DFT results

| Formula | Space group | System | lab value | Theory | Remark | Result |
|---|---|---|---|---|---|---|
| KTlZn2P2 | P-3m1 | - | - | HSE06 hybrid DFT | - | calculated smallest direct gap 1.839 eV |
| In$_6$AlSb$_3$As$_4$ | R3m | - | - | r2SCAN meta-GGA | - | formation energy from the elements -0.10 eV atom⁻¹ |
| ordered BaSn$_{0.25}$Ge$_{0.75}$O$_3$ | P1 | (001) plane strained biaxially by -1% | - | r²SCAN0 | - | calculated E$_{gap}$ 5.72 eV |
| Cs$_2$TaOBr$_5$ | I4mm | pressurized to 1.5 GPa | - | GLLB-SC | - | calculated smallest direct gap 3.560 eV |
| potassium thallium indium antimonide (K$_2$TlInSb$_2$) | Cm | - | - | HSE06 hybrid DFT | - | formation energy from the elements -0.37 eV atom⁻¹ |
| BeZn5Se2Te4 | P3m1 | - | - | MVS | - | direction-averaged hole mass m$_h$ (harmonic mean) 0.413 m_e |
| ScHf$_2$Fe$_9$ intermetallic | R-3m | (0001) plane strained biaxially by +3% | - | PBEsol+DMFT | - | maximum long-time d-shell magnetic moment in the paramagnetic phase 1.315 μ_B; highest instantaneous on-site magnetic moment of the d electrons 2.138 μ_B; quasiparticle mass renormalization 2.507 |
| tetragonal Cr$_2$B | - | (001) plane strained biaxially by +2% | - | N12-SX | - | electronic density of states near the Fermi level (within about 0.2 eV) 0.365 states/eV per atom |
| barium zirconium selenide (Ba$_4$Zr$_3$Se$_{10}$) | I4/mmm | fixed Ba$_4$Zr$_3$S$_{10}$ cell | - | HSE06 hybrid DFT | - | calculated E$_{gap}$ 0.24 eV |
| lithium aluminum hafnium oxide (LiAlHf$_2$O$_6$) | Pmm2 | fixed LiAlTi$_2$O$_6$ cell | - | r2SCAN meta-GGA | - | average electron effective mass 0.53 m_e |
| CsCl-type VRu | - | ε_[111] = +2.4%, uniaxial | unstrained VRu (Pm-3m): volume = 13.37 Å³/atom (diffraction) | AM05 | - | cell volume per atom 13.2 Å^3/atom |
| HgCd$_2$S$_2$Se | P3m1 | - | - | r2SCAN meta-GGA | - | elastic modulus C$_{33}$ 88.88 GPa; elastic modulus C$_{44}$ 13.45 GPa; isotropic Poisson ratio (VRH) 0.374; polycrystalline longitudinal sound velocity 3.642 km s⁻¹; polycrystalline shear wave velocity 1.631 km s⁻¹; θ$_D$ from elastic constants 183.1 K |
| Ta$_2$Re$_7$ intermetallic | P-3m1 | - | - | MACE-MPA-0 (machine-learned potential) | - | elastic modulus C$_{44}$ 88.55 GPa; isotropic Poisson ratio (VRH) 0.369; polycrystalline longitudinal sound velocity 4.931 km s⁻¹; polycrystalline shear wave velocity 2.245 km s⁻¹; θ$_D$ from elastic constants 302.0 K |
| Sn$_3$Cd$_3$Se$_5$Te | P3m1 | - | - | MACE-MPA-0 (machine-learned potential) | - | formation energy from the elements -0.43 eV atom⁻¹ |
| Pd3Te2 | Cmcm | - | - | rSCAN | doubtful: it includes the strain energy of another functional's geometry | formation energy from the elements -0.33 eV atom⁻¹ |
| Y$_2$PdAg intermetallic | Fm-3m | fixed Sc$_2$PdAg cell | - | AM05 | - | calculated E$_{gap}$ 0.00 eV |
| V$_6$NiGa intermetallic | Pm-3 | fixed Mo$_6$NiGa cell | - | r2SCAN meta-GGA | - | net spin moment 0.46 μB per atom |
| TiS | P-6m2 | - | TiS (R-3m): volume = 14.86 Å³/atom (diffraction) | vdW-DF3-opt2 | - | cell volume per atom 14.6 Å^3/atom |
| gold gallium germanide (Au$_2$GaGe$_2$) | Cmc2$_1$ | fixed Au$_2$GaSn$_2$ cell | - | DFT (PBEsol) | - | electronic density of states near the Fermi level (within about 0.2 eV) 0.299 states/eV per atom; Voigt–Reuss–Hill shear modulus 18.78 GPa; E$_{VRH}$ 46.92 GPa; isotropic Poisson ratio (VRH) 0.249; polycrystalline longitudinal sound velocity 2.565 km s⁻¹; polycrystalline shear wave velocity 1.483 km s⁻¹ |
| tantalum tin platinum sulfide (TaSn$_2$Pt$_2$S$_{10}$) | C2/m | fixed TaSn$_2$Pt$_2$Se$_{10}$ cell | - | DFT-LDA | - | electronic density of states near the Fermi level (within about 0.4 eV) 0.270 states/eV per atom |
| lead cadmium sulfide (Pb$_2$CdS$_3$) | I4/mmm | - | - | HSE06 hybrid DFT | - | calculated smallest direct gap 1.518 eV |
| Co2Ag2Ni | I4mm | - | - | DFT (PBEsol) | - | formation energy from the elements 0.19 eV atom⁻¹ |
| tungsten telluride (WTe$_3$) | Cmcm | +1.8% shear deformation between [001] and [100] | - | r²SCAN+rVV10 | - | mean nearest-neighbour distance 2.794 angstrom; minimum first-shell distance around W 2.760 angstrom; longest W–X distance (X = first-shell neighbor) 2.867 angstrom |
| MgLa2SiSe6 | R-3 | - | - | HSE06 hybrid DFT | - | calculated smallest direct gap 1.318 eV |
| gray As | R-3m | -1.2% biaxial strain in the (0001) plane | unstrained As (R-3m): volume = 21.53 Å³/atom (diffraction) | r²SCAN+D3(BJ) | - | cell volume per atom 21.6 Å^3/atom |
| HfTi$_2$Zn$_3$ intermetallic | P4/mmm | - | - | r2SCAN meta-GGA | - | calculated E$_{gap}$ 0.00 eV |
| PbGa$_2$ intermetallic | I4/mmm | - | - | PET-OMat-S (machine-learned potential) | - | cell volume per atom 23.7 Å^3/atom |
| aluminum titanium oxide (Al$_2$TiO$_5$) | Pnnm | under biaxial strain of +3% in the (010) plane, other dimensions fixed | - | HSE06 hybrid DFT | doubtful: two programs disagree under PBEsol | energy difference ΔE with respect to the unstrained lattice 21.62 meV per atom |
| ordered Sc$_{0.2}$Al$_{0.4}$Ga$_{0.4}$N | Imm2 | Imm2-ordered, unlike-pair fraction 40% | - | HSE06 hybrid DFT | - | cell volume per atom 11.5 Å^3/atom |
| indium phosphide (InP) | - | +2.25% shear deformation between [001] and [110] | unstrained InP (F-43m): band gap = 1.35 eV (300 K) | PBEsol+D3 | - | calculated smallest direct gap 0.627 eV |
| Rb$_3$ClBr$_2$ | P-3m1 | fixed Cs$_3$ClBr$_2$ cell | - | evGW0@r²SCAN | - | calculated smallest direct gap 7.366 eV |
| TiSnTeS$_3$ | - | nanosheet, fixed ZrSnTeS$_3$ cell | - | r2SCAN meta-GGA | - | mean nearest-neighbour distance 2.528 angstrom; distance between the outermost atomic planes 3.183 angstrom; average nearest-neighbor distance at the 4-coordinate Ti site 2.428 angstrom |